| compound | space group | system | functional | result | observed |
|---|---|---|---|---|---|
| hafnium ruthenium phosphide (Hf₃Ru₄P₄) | Immm | 99Ru Mössbauer resonance | DFT-r2SCAN | isomer shift against Ru metal (Ru) -0.42 mm/s; quadrupole coupling (Ru) 0.07 mm/s; field gradient Vzz (Ru) 0.87 ×10²¹ V/m²; field gradient's asymmetry (Ru) 0.66 | - |
| sodium silver plutonium selenide (Na₂Ag₂PuSe₄) | C2/m | - | r2SCAN shifted to the HSE06 gap | calculated onset above band gap 0.17 eV; onset of direct absorption at 10 per μm 1.07 eV; direct absorption at 589 nm 20 per μm; efficiency of an ideal solar cell 0.5 μm thick by direct absorption 24.7 % | - |
| C₁₄H₈CuN₈ | Cc | - | r2SCAN+rVV10 | volume 10.7 Å³/atom | - |
| vanadium molybdenum selenide (VMo₃Se₈) | P6̄m2 | - | r2SCAN+rVV10 | net magnetic moment 0.08 μB/atom | - |
| La₄Ni₂Rh intermetallic | Fdd2 | - | DFT-r2SCAN | electrons per atom (filled shells, La 5d) 2.2; band centre from the Fermi level (filled shells, La 5d) -2.03 eV; electrons per atom (filled shells, La 4f) 0.2; band centre from the Fermi level (filled shells, La 4f) -1.77 eV; electrons per atom (filled shells, Ni 3d) 8.9; band centre from the Fermi level (filled shells, Ni 3d) -1.96 eV | - |
| LaRh2Sb | Pnma | - | DFT-r2SCAN | field gradient Vzz (Sb) 8.25 ×10²¹ V/m²; field gradient's asymmetry (Sb) 0.76; quadrupole coupling size (Sb) 108 MHz; highest NQR line (Sb) 29.8 MHz | - |
| Rh4SbAs3 | Pm | - | DFT-r2SCAN | interband ε2 (0.5 eV) 42; interband ε2 (0.75 eV) 36; interband ε2 (1 eV) 26; interband ε2 (1.25 eV) 21; interband ε2 (1.5 eV) 19; interband ε2 (2 eV) 22 | - |
| barium lead oxide (Ba₄PbO₅) | I4 | - | DFT-r2SCAN | density 6.73 g/cm³ | - |
| rubidium sodium neptunium sulfide (RbNa₂Np₃S₈) | Cm | - | r2SCAN+rVV10 | electron density of states mass 5.0 m_e; effective density of conduction states at 300 K 2.8e+20 per cm³; distance to the next conduction band of its spin 0.08 eV; distance to the conduction bottom of the other spin 1.06 eV; hole mass 6.1 m_e; hole density of states mass 5.5 m_e | - |
| Co3Rh | P63/mmc | - | DFT-r2SCAN | interband ε2 (0.5 eV) 47; interband ε2 (0.75 eV) 31; interband ε2 (1 eV) 28; interband ε2 (1.25 eV) 39; interband ε2 (1.5 eV) 54; interband ε2 (2 eV) 40 | - |
| lithium copper vanadium selenide (LiCu₂VSe₄) | P4̄2m | - | DFT-HSE06 | calculated band gap 1.61 eV | - |
| C₄HN₅ | P2₁/c | - | r2SCAN+rVV10 | volume 12.1 Å³/atom | volume 12.52 Å³/atom (110 K, diffraction) |
| magnesium indium tantalum oxide (Mg₂InTaO₆) | R3 | - | DFT-HSE06 | calculated least direct gap 5.64 eV; calculated band gap with spin-orbit coupling 5.49 eV; calculated least direct gap with spin-orbit coupling 5.63 eV | - |
| C₁₁H₁₂N₄O | C2/c | - | r2SCAN+rVV10 | distance to the next valence band 0.00 eV | - |
| BaSr₆ intermetallic | P1̄ | - | DFT-r2SCAN | elastic constant (C44) 9.1 GPa; elastic constant (C55) 3.9 GPa; elastic constant (C66) 5.4 GPa; elastic constant (C14) -0.4 GPa; elastic constant (C15) 0.8 GPa; elastic constant (C16) -0.8 GPa | - |
| Zr4Co2In3Sn2 | P2/m | - | DFT-r2SCAN | formation energy -0.40 eV/atom | - |
| rubidium potassium copper fluoride (Rb₄KCu₃F₁₂) | I4/mmm | - | DFT-r2SCAN | nearest neighbours (Cu–F) 1.82 Å; nearest neighbours (K–F) 2.36 Å; nearest neighbours (Rb–F) 2.99 Å | - |
| La4Sb3 | I-43d | - | r2SCAN+rVV10 | field gradient Vzz (La) -5.43 ×10²¹ V/m²; field gradient's asymmetry (La) 0.00; quadrupole coupling size (La) 27.1 MHz; highest NQR line (La) 5.80 MHz; field gradient Vzz (Sb) 6.67 ×10²¹ V/m²; field gradient's asymmetry (Sb) 0.00 | - |
| cesium copper iron fluoride (CsCuFeF₆) | P1̄ | - | r2SCAN+U | nearest neighbours (Cu–F) 1.89 Å; nearest neighbours (Fe–F) 1.91 Å; nearest neighbours (Cs–F) 3.06 Å | - |
| potassium calcium thorium oxide (K₂CaThO₄) | P2/m | - | r2SCAN shifted to the HSE06 gap | onset of direct absorption at 1 per μm 5.37 eV; calculated onset above band gap 0.40 eV; onset of direct absorption at 10 per μm 6.22 eV; direct absorption at 589 nm 0.00 per μm; efficiency of an ideal solar cell 0.5 μm thick by direct absorption 0.0 % | - |
| Mn₄SiSb₂ | I4/mcm | - | DFT-r2SCAN | formation energy -0.18 eV/atom | - |
| Li₃TeS₃Br | R3m | - | DFT-r2SCAN | mean electron effective mass 0.50 m_e | - |
| NaRuC₂O₆ | R3̄ | - | DFT-r2SCAN | mean Bader basin volume (Na) 8.0 Å³; mean Bader basin volume (Ru) 12.1 Å³; mean Bader basin volume (C) 3.1 Å³; mean Bader basin volume (O) 13.0 Å³ | - |
| PdAgSn intermetallic | P4/nmm | - | DFT-r2SCAN | states at the Fermi level per eV per atom of its element (Pd 4d) 0.21; states at the Fermi level per eV per atom of its element (Ag 4d) 0.051; states at the Fermi level per eV per atom of its element (Sn 5s) 0.12; states at the Fermi level per eV per atom of its element (Sn 5p) 0.45 | - |